Computed values

Within DFT (r2SCAN), D022 TiAl<sub>3</sub> [I4/mmm, no. 139] is found to have a density of states within about 0.2 eV of the Fermi level of 0.404 states/eV per atom and a mean Fermi velocity of 5.002 10⁵ m/s.
Within DFT (LDA), tetragonal Zr<sub>2</sub>Ga [I4/mcm, no. 140] (on the lattice of Zr2Ni) is found to have a density of states within about 0.2 eV of the Fermi level of 0.772 states/eV per atom.
trigonal TaRuCN [P3m1, no. 156] was studied in DFT (r2SCAN), where its density of states within about 0.2 eV of the Fermi level equals 0.599 states/eV per atom and its mean Fermi velocity equals 3.142 10⁵ m/s.
tetragonal Nb<sub>2</sub>ZrTiN<sub>4</sub> [P4mm, no. 99] (on the lattice of Hf2ZrTiN4) was studied in r²SCAN+SOC, where its density of states within about 0.2 eV of the Fermi level equals 0.437 states/eV per atom.
CoAgAl3 [P3m1] (on the lattice of CoCuAl3) was studied in revPBE, where its density of states within about 0.2 eV of the Fermi level equals 0.244 states/eV per atom.
tetragonal LuAg<sub>2</sub> [I4/mmm, no. 139] was studied in DFT-PBEsol, where its density of states within about 0.2 eV of the Fermi level equals 0.362 states/eV per atom, its mean Fermi velocity equals 6.411 10⁵ m/s, its shear modulus (Hill average) equals 38.13 GPa, its Young's modulus (Hill average) equals 101.0 GPa, its elastic constant C11 equals 115.8 GPa and its elastic constant C12 equals 91.05 GPa.
hexagonal HfB<sub>2</sub> (at 2.5 GPa) was studied in DFT-PBEsol, where its density of states within about 0.2 eV of the Fermi level equals 0.098 states/eV per atom, its Drude plasma energy (mean over directions) equals 4.758 eV, its Drude plasma energy (in the basal plane) equals 4.842 eV, its Drude plasma energy (along c) equals 4.585 eV, its resistivity times mean free path, ρλ (mean over directions) equals 21.54 10⁻¹⁶ Ω m² and its resistivity times mean free path, ρλ (in the basal plane) equals 20.78 10⁻¹⁶ Ω m².
Within rev-vdW-DF2, α′-Ag3In [Pm-3m] (remark: doubtful) is found to have a density of states within about 0.2 eV of the Fermi level of 0.293 states/eV per atom.
hexagonal ZrRuNb<sub>2</sub>N<sub>4</sub> [P-6m2, no. 187] was studied in DFT (r2SCAN), where its density of states within about 0.2 eV of the Fermi level equals 0.460 states/eV per atom.
NaCl-type ScAs (at 4 GPa) was studied in DFT (r2SCAN), where its density of states within about 0.2 eV of the Fermi level equals 0.110 states/eV per atom, its Drude plasma energy (mean over directions) equals 2.824 eV and its resistivity times mean free path, ρλ (mean over directions) equals 46.89 10⁻¹⁶ Ω m².
Within DFT (LDA), tetragonal TiZr<sub>2</sub>N<sub>3</sub> [I4/mmm, no. 139] (on the lattice of HfZr2N3) is found to have a density of states within about 0.2 eV of the Fermi level of 0.377 states/eV per atom.
Within DFT-PBEsol, InTe [Fm-3m] (at 3 GPa) is found to have a density of states within about 0.2 eV of the Fermi level of 0.434 states/eV per atom and a mean Fermi velocity of 10.63 10⁵ m/s.
Within DFT (LDA), beta-PdCu (remark: doubtful) is found to have a density of states within about 0.2 eV of the Fermi level of 0.703 states/eV per atom.
Within LDA+SOC, tetragonal Al<sub>2</sub>TaRu<sub>3</sub> [P4/mmm, no. 123] is found to have a density of states within about 0.2 eV of the Fermi level of 0.357 states/eV per atom.
trigonal NiCuSn [P3m1, no. 156] was studied in RPBE, where its density of states within about 0.2 eV of the Fermi level equals 0.555 states/eV per atom and its mean Fermi velocity equals 5.744 10⁵ m/s.
Within DFT (r2SCAN), cubic ScNi<sub>2</sub>Al [Fm-3m, no. 225] is found to have a density of states within about 0.2 eV of the Fermi level of 0.547 states/eV per atom and a mean Fermi velocity of 5.172 10⁵ m/s.
NaIn2 [P63/mmc] was studied in DFT (r2SCAN), where its density of states within about 0.2 eV of the Fermi level equals 0.319 states/eV per atom, its shear modulus (Hill average) equals 16.30 GPa, its Young's modulus (Hill average) equals 41.76 GPa, its elastic constant C11 equals 73.90 GPa, its elastic constant C12 equals 22.60 GPa and its elastic constant C13 equals 17.44 GPa.
hexagonal AlCu [P6<sub>3</sub>/mmc, no. 194] was studied in DFT-PBEsol, where its density of states within about 0.2 eV of the Fermi level equals 0.254 states/eV per atom, its mean Fermi velocity equals 7.529 10⁵ m/s, its shear modulus (Hill average) equals 53.32 GPa, its Young's modulus (Hill average) equals 139.8 GPa, its elastic constant C11 equals 182.1 GPa and its elastic constant C12 equals 89.51 GPa. When AlCu (C2/m) is measured, the Young's modulus is 155 GPa.
Within SCAN, auricupride (AuCu<sub>3</sub>) (at 8 GPa) is found to have a density of states within about 0.2 eV of the Fermi level of 0.253 states/eV per atom.
Within WC, W2CSi [P-6m2] is found to have a density of states within about 0.2 eV of the Fermi level of 0.323 states/eV per atom and a mean Fermi velocity of 4.887 10⁵ m/s.
Heusler ScPd<sub>2</sub>In was studied in DFT-PBEsol, where its density of states within about 0.2 eV of the Fermi level equals 0.491 states/eV per atom, its mean Fermi velocity equals 6.450 10⁵ m/s, its shear modulus (Hill average) equals 42.22 GPa, its Young's modulus (Hill average) equals 114.8 GPa, its elastic constant C11 equals 163.1 GPa and its elastic constant C12 equals 123.3 GPa.
trigonal RuRh [P-3m1, no. 164] was studied in DFT-PBEsol, where its density of states within about 0.2 eV of the Fermi level equals 0.993 states/eV per atom, its mean Fermi velocity equals 4.597 10⁵ m/s, its Drude plasma energy (mean over directions) equals 7.527 eV, its Drude plasma energy (in the basal plane) equals 7.995 eV, its Drude plasma energy (along c) equals 6.491 eV and its resistivity times mean free path, ρλ (mean over directions) equals 4.968 10⁻¹⁶ Ω m².
Within DFT (LDA), B2 RuZr [Pm-3m, no. 221] is found to have a density of states within about 0.2 eV of the Fermi level of 0.322 states/eV per atom and a mean Fermi velocity of 6.670 10⁵ m/s.
Within DFT (r2SCAN), tetragonal NbRhCoAl [P4mm, no. 99] is found to have a density of states within about 0.2 eV of the Fermi level of 0.608 states/eV per atom and a mean Fermi velocity of 4.659 10⁵ m/s.